Simulation summary

Experiment gives AgTlSe2 (P-31m) a volume of 28.01 Å³/atom (diffraction). Calculations on AgTlSe₂ [R3m] with PET-OMat-S (machine-learned potential) yield a volume per atom of 30.4 Å^3/atom.
With PBEsol, we obtain for a neutral H interstitial in Au [Fm-3m] (27-atom cell, from the pure elements) (remark: doubtful) an energy of formation of 0.82 eV.
Calculations on a 2D slab of ordered MoS₁.₅Se₀.₅ with r2SCAN (remark: doubtful) yield a valence band maximum below the vacuum level of 5.74 eV.
With PBE, we obtain for a Te-for-Cl substitution in ordered KI₀.₇₅Cl₀.₂₅ [Pm3̄m] (site fraction 1/4) a total magnetic moment per cell of 1 μB and a largest local spin magnetic moment μ_spin of 0.416 μB.
Calculations on a neutral N vacancy defect (site 3 of 4) in GeSi₂N₄ [Cc] (28-site supercell) with PBE yield a total magnetic moment per cell of 0.999 μB and a largest local spin magnetic moment μ_spin of 0.203 μB.
With r2SCAN, we obtain for the (001) surface of NiS [Fm-3m] (14.0 Å film) a vacuum work function of 5.32 eV.
With PBE, we obtain for a neutral As vacancy in GaAlAsSb [R3m] (28-atom cell, from the pure elements) (remark: doubtful: it includes the strain energy of another functional's geometry) an energy of formation of 2.85 eV.
With PBE0@PBE, we obtain for a Cd-for-Zn substitution (site 2 of 2) in Zn₂HfSnO₆ [R3] (site fraction 1/8) a computed max. energy gap near EF of 5.137 eV and a computed energy separation between the highest filled and lowest empty states of 5.137 eV.
With r2SCAN, we obtain for the (001) surface of C54 TiGe2 [Fddd] (6.6 Å film) (remark: doubtful: it includes the strain energy of another functional's geometry) a surface formation energy of 1.70 J/m^2.
Calculations on a 2D slab of Bi₃Sb₃Se₃TeS₅ with HSE06 (remark: doubtful) yield a valence band maximum below the vacuum level of 5.89 eV.
Calculations on H4SnN2F2 [C2/m] with SevenNet-l3i5+D3(BJ) (machine-learned potential) yield an E_f of -1.06 eV/atom.
Calculations on a (112̄0)-oriented surface of MnNiSeTe [P3m1] (film thickness 7.8 Å) with PBE (remark: doubtful) yield a density of electronic states g(E) within roughly 0.2 eV on either side of the Fermi level of 0.530 states/eV per atom, a spin polarization P close to the Fermi level of 44.65 % and a largest local spin magnetic moment μ_spin of 3.828 μB.
When WSi2 (I4/mmm) is measured, the work function is 4.7 eV (approximate mid-value of reported values). Calculations on the (001) surface of tetragonal WSi2 [I4/mmm] (15.6 Å film) with PBE yield a vacuum work function of 4.54 eV.
Calculations on a P-for-O substitution (site 3 of 4) in LuScSi₂O₇ [C2] (site fraction 1/21) with r²SCAN+rVV10 yield a total magnetic moment per cell of 1 μB and a largest local spin magnetic moment μ_spin of 0.316 μB.
With PBE0@PBE, we obtain for the (001) surface of β-TaNO [P21/c] (5.1 Å film) a valence band maximum below the vacuum level of 8.04 eV.
With PBE, we obtain for Co₂NiPtSi₈ [I4/mmm] (remark: doubtful) a density of electronic states g(E) within roughly 0.4 eV on either side of the Fermi level of 0.229 states/eV per atom.
Calculations on a (001)-oriented surface of gadolinium nitride [Fm3̄m] (film thickness 14.8 Å) with PBEsol yield a density of electronic states g(E) within roughly 0.2 eV on either side of the Fermi level of 0.027 states/eV per atom, a spin polarization P close to the Fermi level of 65.69 % and a largest local spin magnetic moment μ_spin of 6.811 μB.
With MACE-MPA-0 (machine-learned potential), we obtain for a (100)-oriented surface of ordered W₀.₅Mo₀.₅Si₂ [Cmmm] (film thickness 9.1 Å) a surface formation energy of 2.07 J/m^2.
Calculations on VNbN₂ [Cmc2₁] with r²SCAN+SOC yield a density of electronic states g(E) within roughly 0.2 eV on either side of the Fermi level of 0.107 states/eV per atom.
Calculations on Ga₃Ge₂ [R3̄m] with PBE yield an E_f of 0.14 eV/atom.
With PBEsol, we obtain for a (112̄0)-oriented surface of WSiC₂ [R3m] (film thickness 4.7 Å) (remark: doubtful: it includes the strain energy of another functional's geometry) a surface formation energy of 2.16 J/m^2.
With WC, we obtain for RhNi [P6̄m2] a density of electronic states g(E) within roughly 0.4 eV on either side of the Fermi level of 1.475 states/eV per atom, a spin polarization P close to the Fermi level of -29.85 % and a largest local spin magnetic moment μ_spin of 0.871 μB.
With PBE, we obtain for Zn substituting for Ag (site 1 of 2) in ε-Ag3Sn [Pmmn] (4.17% Zn) (remark: doubtful: the k-mesh, or the interpolation on it, may be too coarse) a density of electronic states g(E) within roughly 0.4 eV on either side of the Fermi level of 0.270 states/eV per atom.
Calculations on a Cl-for-S substitution in Mg₃SSeTe [Imm2] (site fraction 1/5) with PBEsol yield a ΔE_sub of 1.23 eV.